SrZnAl2Si (I4mm) | r2SCAN | volume: 20.0 Å³ per atom
1T-PdSe2 (P-3m1) | a Pourbaix diagram (r2SCAN, with tabulated energies of ions and oxides) | share of its atoms other than O and H that dissolve or leave as gas at pH 1 and 0.8 V: 67 % | volume of the solids with oxygen that it turns into at pH 1 and 0.8 V, over its own: 0.4 | driving force to decompose in water at pH 1 and 0.8 V: 0.18 eV per atom
TiPtGa (No. 194) | r2SCAN | net moment: 0.00 μB per atom
CoF2 (P42/mnm) | r2SCAN+U | energy of formation: -2.36 eV per atom [experiment: formation enthalpy -692.9 kJ/mol (298 K)]
Ce4C2Cl5 (Immm) | r2SCAN+rVV10 | largest atomic moment: 0.97 μB | magnetisation: 0.00 T | size of the spin polarisation at Fermi level: 0.0 % | lead of parallel spins over the best other order: -8 meV per magnetic atom
potassium tetrafluoroargentate (No. 140) | r2SCANh | computed least direct gap: 3.45 eV | density: 3.78 g/cm³ [experiment: density 3.81 g/cm³ (KBrF4 type, powder, X-ray density)]
KCrVF₆ (No. 216) | PBE | density: 3.31 g/cm³ | energy above competing phases: 59 meV/atom | cohesive energy: 4.59 eV/atom
Zn2Be4V3N9 (P1) | r2SCAN+rVV10 | net moment: 0.00 μB per atom
iron difluoride (No. 12) | a test of r2SCAN+U's magnetic order (no splitting calculated) | mean altermagnetic splitting in HSE06: 0.000 eV
LaCuSe₂ (No. 14) | HSEsol | computed band gap: 1.71 eV
RbVF₃ (No. 186) | r2SCAN+U | net moment: 0.00 μB per atom
Fe9O10 (P-1), element: Fe | r2SCAN, contact part | contact hyperfine field at Fe: 29.0 T
Sr₃ZnTiN₄ (No. 129) | r2SCAN | energy of formation: -1.12 eV per atom
NaLaSb2 (P-62m) | HSE06 | computed least direct gap: 1.03 eV
SrCaSb (No. 139), no spin | r2SCAN | density: 3.99 g/cm³ | cohesive energy: 3.26 eV/atom
LaIr₃Si₂ (No. 74) | PBE | density: 12.65 g/cm³ | energy above competing phases: -53 meV/atom | cohesive energy: 6.84 eV/atom | states at Fermi level: 0.22 per eV per atom
cubic perovskite CsHgF₃ | PBE0 | computed band gap: 3.17 eV
Rb₃TeBr (No. 129) | r2SCAN | density: 3.37 g/cm³ | energy above competing phases: 22 meV/atom | cohesive energy: 2.67 eV/atom
thulium trihydroxide (No. 9) | optB86b-vdW | energy of formation: -2.03 eV per atom
MgCoFe₄O₈ (No. 12) | spin-polarised G0W0@HSE06 (with PBEsol+U's spin-orbit coupling added) | splitting of the conduction edge between the spins by G0W0 from HSE06 with spin-orbit coupling: 0.74 eV | band gap by G0W0 from HSE06 with spin-orbit coupling: 2.56 eV | margin from the conduction edge up to the lowest empty d level by G0W0 from HSE06 with spin-orbit coupling: 0.00 eV
ScFe₂P₂ (No. 139) | PBE | density: 5.64 g/cm³ | energy above competing phases: -37 meV/atom | cohesive energy: 5.17 eV/atom | states at Fermi level: 0.52 per eV per atom
KH3PO4Cl (P63mc) | r2SCAN+rVV10 | density: 2.28 g/cm³ | energy above competing phases: 41 meV/atom | cohesive energy: 4.15 eV/atom
Na₂Au₃Pb (No. 166) | r2SCAN | density: 10.41 g/cm³ | cohesive energy: 2.82 eV/atom | states at Fermi level: 0.228 per eV per atom
Fe₃VO₆ (No. 33) | HSE06 | band gap by HSE06: 1.80 eV